DFT results

## tetragonal B2Mo5Si in I4/mcm, +1.2% biaxial strain in the (001) plane
r²SCAN+SOC results
density of states within about 0.4 eV of the Fermi level: 0.596 states/eV per atom

## rhombohedral BaFe2HfO6 in R3
DFT (PBE) results
largest spin moment on one atom: 3.725 μB

## cubic plumbous chloride in Fm-3m
DFT (PBE) results
volume: 29.3 Å³ per atom
observed: PbCl2 (Pnma): volume = 25.91 Å³/atom (diffraction)

## monoclinic silicon(IV) oxide in C2/c, -1.6% uniaxial strain along [001]
BKS (force field) results
volume: 13.1 Å³ per atom
observed: unstrained SiO2 (C2/c): volume = 17.22 Å³/atom (diffraction)

## tetragonal ordered Hf0.25Zr0.75O2 in P-4m2, -0.8% biaxial strain in the (001) plane
DFT (PBE) results
calculated band gap: 4.20 eV

## trigonal ordered CdS0.5Se0.5 in P3m1, -3% biaxial strain in the (0001) plane
MACE-MPA-0 (machine-learned potential) results
lowest optical phonon at the zone centre (negative if imaginary): 34.86 cm⁻¹

## monoclinic AsBa4Bi2PZn2 in Cm, -1.5% biaxial strain in the (001) plane
PBE+D3(BJ) results
remark: doubtful
hole mass (harmonic mean over directions): 0.233 m_e

## cubic BaZrO3 in Pm-3m, +1.5% biaxial strain in the (001) plane
rigid-ion Morse (force field) results
lowest optical phonon at the zone centre (negative if imaginary): 128.3 cm⁻¹

## tetragonal C2FTi3 in P-4m2, +1.12% shear strain between [100] and [001]
DFT (PBEsol) results
mean distance to the nearest neighbour: 2.159 Å
shortest distance from C to its first shell of neighbours: 2.126 Å
longest distance from C to its first shell of neighbours: 2.199 Å

## GaB4P5 in Cm
DFT (PBEsol) results
remark: doubtful
mean electron mass: 0.30 electron masses

## orthorhombic N8Ta5V3 in Fmm2, +3.38% shear strain between [001] and [100]
DFT (r2SCAN) results
mean distance to the nearest neighbour: 2.128 Å
shortest distance from N to its first shell of neighbours: 2.111 Å
longest distance from N to its first shell of neighbours: 2.235 Å

## C15 NaPt2 in Fd-3m
DFT (PBEsol) results
remark: doubtful
density of states within about 0.2 eV of the Fermi level: 0.387 states/eV per atom